alpha-GeS: calculated and measured properties

Direct gap: calculated: DFT-PBEsol 1.07 eV | experiment: 1.6 eV (smallest direct gap, single crystal, room-temperature absorption); 1.59 eV (smallest direct gap, single crystal, 295 K, photoreflectance); 1.7 eV (smallest direct gap, single crystal, 20 K, photoreflectance)
Band gap: calculated: DFT (LDA) 0.75 eV; DFT-HSE06 1.40 eV; DFT-PBEsol 0.74 eV; revTPSS 0.65 eV | experiment: 1.69 eV (orthorhombic layered, 80 K, optical absorption)
Volume: calculated: revTPSS 18.67 Å³/atom; DFT-PBEsol 19.57 Å³/atom; PET-OMAD-S (machine-learned potential) 19.67 Å³/atom; DFT (LDA) 19.11 Å³/atom | experiment: 20.48 Å³/atom (diffraction); 20.48 Å³/atom (diffraction); 20.54 Å³/atom (diffraction)
Formation energy: calculated: DFT-PBEsol -0.308 eV/atom | experiment: -17 kcal/mol, or -0.369 eV/atom (formation enthalpy, 298 K)
Density: calculated: DFT-PBEsol 4.44 g/cm³ | experiment: 4.24 g/cm³ (single crystal, 298 K); 4.2 g/cm³ (orthorhombic, B16 type)